{"compound": "CuAlSe₂", "space_group": "Pm", "system": "under 0.5 GPa", "method": "HSE06+D3(BJ)", "volume [A^3/atom]": 20, "experiment": "CuAlSe2 (I-42d) at ambient pressure: volume 21.54 Å³/atom (diffraction)"}
{"compound": "Sr2AlO3H", "space_group": "I4mm", "method": "LDA", "volume [A^3/atom]": 12}
{"compound": "Ca₃Mg₃Ge₂O₂", "space_group": "Fmm2", "method": "HISS", "volume [A^3/atom]": 18}
{"compound": "ordered AgAlS₀.₅Te₀.₅Se", "space_group": "C2", "method": "PET-OMAD-S (machine-learned potential)", "volume [A^3/atom]": 24}
{"compound": "AgHg₂GaS₄", "space_group": "I4̄2m", "system": "biaxial ε∥ = -1%, (001) plane", "method": "PBEsol", "volume [A^3/atom]": 23}
{"compound": "Al₆P₅As", "space_group": "C222", "method": "PBEsol", "volume [A^3/atom]": 21}
{"compound": "PtNi", "space_group": "R3̄m", "system": "biaxial ε∥ = +0.5%, (112̄0) plane", "method": "r²SCAN", "volume [A^3/atom]": 13}
{"compound": "ScCu4Zn", "space_group": "F-43m", "method": "HSE06", "volume [A^3/atom]": 14}
{"compound": "gamma-InSe", "space_group": "R3m", "method": "rev-vdW-DF2", "volume [A^3/atom]": 30}
{"compound": "Co5Pd", "space_group": "P-3m1", "system": "at 15 GPa", "method": "MEAM (force field)", "volume [A^3/atom]": 11}
{"compound": "ordered MgSn₀.₅Si₀.₅N₂", "space_group": "I4̄", "method": "LDA", "volume [A^3/atom]": 12}
{"compound": "W₃NbSi₂C₆", "space_group": "P3m1", "method": "MACE-MPA-0 (machine-learned potential)", "volume [A^3/atom]": 12}